Compound, Space group, System, Functional, Remark, Result, measured
rhombohedral FeCdSeTe, "R3m, No. 160", -, DFT-PBEsol, not the ground state, calculated energy band gap 0.00 eV, -
monoclinic ZnTeCl, "P21/m, No. 11", -, PET-OMat-S (machine-learned potential), doubtful: it includes the strain energy of another functional's geometry, enthalpy of formation -0.70 eV per atom, -
rhombohedral Pb3Ge2, "R-3m, No. 166", -, rVV10, -, mean atomic volume 28.3 Å3/atom, -
rhombohedral AlCrSr3O6, "R-3c, No. 167", -, PBE+U, -, a-axis lattice constant 9.707 Å; c lattice constant 10.72 Å, -
GaAs, -, "-3% [001] uniaxial strain, lateral dimensions fixed", Tersoff (force field), -, strain energy 8.055 meV atom⁻¹; axial stress under uniaxial loading (tensile positive) -3.856 GPa, -
cubic Pb3La, "Pm-3m, No. 221", -, PET-OMat-S (machine-learned potential), -, mean atomic volume 30.9 Å3/atom, volume = 30.16 Å³/atom (diffraction)
rhombohedral SnSb2Se2Te2, "R-3m, No. 166", -, PET-OMat-S (machine-learned potential), -, enthalpy of formation -0.12 eV per atom, -
trigonal ordered Hg0.25Zn0.75S, "P3m1, No. 156", (0001) in-plane biaxial strain of -1.5%, HSE06@PBE, -, calculated energy band gap 1.71 eV, -
trigonal V5ZrCN5, "P3m1, No. 156", constrained to the ZrNb5CN5 lattice, DFT (LDA), -, DOS near EF (about ±0.4 eV) 0.609 states/eV per atom, -
monoclinic VHfO4, "P21/c, No. 14", uniaxially strained by +0.8% along [010], DFT-PBEsol, -, calculated energy band gap 0.00 eV, -
Pb2InNbO6, Amm2, -, DFT (LDA), -, direction-averaged hole mass mh (harmonic mean) 0.749 m0, -
CaHgH3F, Amm2, -, PBE+D3(BJ), -, crystallographic density Dx 5.022 g/cm³; ⟨dNN⟩ 2.015 Å; a-axis lattice constant 3.366 Å; length of lattice vector b 6.921 Å; c lattice constant 7.457 Å; mean bond length between the Ca site and its 6 nearest neighbours 2.246 Å, -
GaAlP2, R3m, -, GFN1-xTB (tight binding), -, mean atomic volume 23.0 Å3/atom, -
MoGe2, Pnma, -, DFT-PBEsol, -, longest Mo bond length in the first coordination shell 2.862 Å, -
rhombohedral ordered Sn2.5Ge0.5C2, "R3m, No. 160", -, LAK, doubtful: it includes the strain energy of another functional's geometry, enthalpy of formation 0.87 eV per atom, -
hexagonal WSe2, "P63/mmc, No. 194", constrained to the WS2 lattice, optB88-vdW, without LO-TO splitting, maximum zone-center phonon frequency (no LO-TO splitting) 316 cm-1, unstrained WSe2 (P63/mmc): highest zone-centre phonon = 310 cm⁻¹ (resonant Raman scattering)
orthorhombic GeTiO4, "Cmmm, No. 65", -, PW91, -, direction-averaged hole mass mh (harmonic mean) 1.714 m0, -
NiSnV2O8, C2/m, -, DFT (LDA), -, mean atomic volume 11.8 Å3/atom, -
monoclinic Sn2ZnMgO6, "Pm, No. 6", uniaxially strained by +1% along [010], DFT-PBEsol, -, strain energy 0.273 meV atom⁻¹; axial stress under uniaxial loading (tensile positive) 0.818 GPa, -
orthorhombic Ga2In3P3As2, "Imm2, No. 44", (010) in-plane biaxial strain of -0.75%, DFT (LDA), -, mean atomic volume 23.3 Å3/atom, -
rhombohedral Al2PBi, "R-3m, No. 166", (0001) in-plane biaxial strain of +2.4%, r²SCAN+SOC, -, total DOS at the Fermi energy 0.386 states/eV per atom; average band velocity magnitude at EF 8.713 10⁵ m/s, -
hexagonal MoTiN2, "P63/mmc, No. 194", (0001) in-plane biaxial strain of -1%, DFT-PBE, -, mean atomic volume 9.7 Å3/atom, -
hexagonal RbC8, "P6/mmm, No. 191", uniaxially strained by +2% along [0001], DFT (LDA), -, a-axis lattice constant 4.932 Å; crystallographic density Dx 2.547 g/cm³; ⟨dNN⟩ 1.615 Å; shortest C–neighbor distance in the first coordination shell 1.423 Å; longest C bond length in the first coordination shell 1.424 Å; average transverse strain -0.033 %, -
tetragonal ordered Hf0.25Zr0.75C, "P4/mmm, No. 123", (001) in-plane biaxial strain of -1%, DFT-PBE, -, calculated energy band gap 0.00 eV, -